Experimentally, Co2C (Pnnm) has a volume of 9.38 Å³/atom (diffraction). HSE06 predicts that Co₂C in Pnnm has a volume of 9 A^3/atom.
r2SCAN gives Ta4FeZn in P4/mcc a volume of 16 A^3/atom.
PBEsol gives Mg₂Pb₂SnS₅ in R-3m a volume of 22 A^3/atom.
HSE06 predicts that FrNa₂Li₃P₂ in R-3m has a volume of 25 A^3/atom.
r2SCAN+D3(BJ) predicts that Te₄As₃PS₂ in Cm has a volume of 26 A^3/atom.
r2SCAN+D3(BJ)-ATM predicts that MgBeSe₂ in Cm has a volume of 21 A^3/atom.
PET-OMat-S (machine-learned potential) gives ordered Cs₀.₂₅K₀.₇₅NaSe₀.₅Te₀.₅ in I4mm a volume of 34 A^3/atom.
PBEsol gives CaZnSiGeN4 in I-4 a volume of 12 A^3/atom.
PBEsol gives Ag₁₂In₃Au in Im-3m a volume of 17 A^3/atom.
r2SCAN+rVV10 gives Ge4SSe2Te in Pm a volume of 24 A^3/atom.
HSE06 gives MgMnF₄ in C2/c a volume of 12 A^3/atom.
PBEsol gives ZrAuGa in Pnma a volume of 18 A^3/atom.
PBEsol predicts that LiYS₂ in I4₁/amd has a volume of 20 A^3/atom.
PBEsol predicts that ordered LaPt₄CuAl₀.₅Ga₁.₅ in Pm has a volume of 17 A^3/atom.
Measurements on TmAs (Fm-3m) find a volume of 23.28 Å³/atom (diffraction). r2SCAN predicts that rock-salt TmAs has a volume of 24 A^3/atom.
r2SCAN+D3(BJ) gives MgV₂O₂F₈ in C2/m a volume of 14 A^3/atom.
PET-MAD-S 1.6 (machine-learned potential) predicts that MoAl₂ in Cmcm has a volume of 15 A^3/atom.
PBEsol predicts that Mn₂Fe₃Ni₃ in P4mm (remark: doubtful: the cells may be in different spin or electronic states, so their differences needn't come from the stated change) has a volume of 11 A^3/atom.
HSE06 gives CaPb₂SnTe₄ in P2/m a volume of 34 A^3/atom.
PET-OMAD-S (machine-learned potential) predicts that TiMoAlC in P6₃mc has a volume of 13 A^3/atom.
r2SCAN+SOC predicts that Y₂PdGa in P4/mmm has a volume of 22 A^3/atom.
HSE06 gives Mg2Hg4S2TeSe3 in P1 a volume of 28 A^3/atom.
PBEsol gives Cd₅HgS₃Te₂Se in Cm a volume of 28 A^3/atom.
HSE06 gives Ba₂SrPbO₅ in P-42m a volume of 20 A^3/atom.